Al3AsS2Se (space group Pm)
functional: r²SCAN
density: 3.11 g/cm³
energy above competing phases: 36 meV/atom
cohesive energy: 4.13 eV/atom

Ge5I2Te4 (space group Cm)
functional: optB88-vdW
volume: 30.6 Å³/atom

AgHPd (space group P4/mmm), element: H
functional: a learned potential, harmonic, on a structure that the potential relaxed and DFT didn't
lowest optical phonon at Γ (negative if imaginary) by a learned potential: 97 cm⁻¹
highest phonon at Γ without the LO shift by a learned potential: 728 cm⁻¹
lowest phonon among the waves that double the cell (negative if imaginary) by a learned potential: 49 cm⁻¹
most imaginary phonon (negative, or 0 if there is none) by a learned potential: 0 cm⁻¹
top of the phonon spectrum by a learned potential: 728 cm⁻¹
mean phonon frequency by a learned potential: 259 cm⁻¹

C4CuSc3 (space group Immm)
functional: r²SCAN
width of the hyperbolic range of photon energy: 0.00 eV
chroma C*: 10
lightness L*: 69
redness a*: 6
yellowness b*: 8
least plasma energy over polarisations: 2.33 eV

BrFSn (space group Aem2)
functional: r²SCAN
formation energy: -1.62 eV/atom

Ga2LiNi (space group Fm-3m)
functional: PBE
net magnetic moment: 0.00 μB/atom

AgBi2LiNa4 (space group P-6m2)
functional: r2SCAN with spin-orbit coupling
band gap by r2SCAN with spin-orbit coupling: 0.33 eV
topological band gap by r2SCAN: 0.33 eV

BF4H4N (space group F-43m)
functional: r2SCAN+rVV10
volume: 9.3 Å³/atom
experimental value: BF4H4N (Pnma): volume 9.38 Å³/atom (diffraction)

Pt2TeBr2 (space group I-4m2), temperature: 300, carriers: electrons, doping: 19
functional: strained cells' stresses (r2SCAN+D4)
longitudinal modulus, as AMSET was given it: 45 GPa

Cu8Mg9NiSn9 (space group P31m)
functional: r²SCAN
net magnetic moment: 0.00 μB/atom

CaGe2Ni2 (space group I4/mmm)
functional: phonons alone in PBEsol, at 300 K
mean free path of electrons at 300 K: 6.2 nm

titanium monoaluminide (TiAl) (space group Cmcm)
functional: PBEsol
logarithmic mean energy of the phonons that couple: 18.3 meV
London penetration depth without defects: 61 nm
coherence length without defects: 133 nm
spread of the superconducting gap over the Fermi surface: 41 %
product of λ and the phonons' mean square energy: 274 meV²

NaLaSn2S4 (space group I-4m2)
functional: r2SCAN+rVV10
net magnetic moment: 0.00 μB/atom

Tc3C (space group R-3m)
functional: r²SCAN
energy above competing phases: 139 meV/atom
states at Fermi level: 0.79 per eV per atom

Cs5CuI4 (space group P4/m)
functional: r2SCAN+rVV10
formation energy: -1.32 eV/atom

cesium hexaiodohafnate (Cs2HfI6) (space group P-3m1)
functional: r2SCAN+rVV10, averaged at 300 K
mean hole mass: 1.42 mₑ

niobium(III) nitride (NbN) (space group P-62m)
functional: PBEsol
phonon-limited resistivity at 300 K: 15.6 μΩ cm
experimental value: NbN (phase not stated): resistivity 78 μΩ cm

NaMgPO4 (space group Pnma)
functional: r2SCAN+rVV10
formation energy: -2.75 eV/atom

Cu3Ga8Mo2 (space group I-43d)
functional: r²SCAN
net magnetic moment: 0.00 μB/atom

CuLi2Rh (space group P-6m2)
functional: r²SCAN
formation energy: -0.07 eV/atom

La2Be2O5 (space group C2/c)
functional: r²SCAN
volume: 11.4 Å³/atom

Al3Li12Sn2Zn3 (space group R3m), no spin
functional: r²SCAN
calculated band gap: 0.00 eV

Na2CdTiS4 (space group I-4)
functional: DD-r2SCANH with spin-orbit coupling
calculated band gap: 3.67 eV

RbNaSiO3 (space group Pc)
functional: r²SCAN
remark: without LO-TO splitting
highest zone-center phonon frequency: 1095 cm-1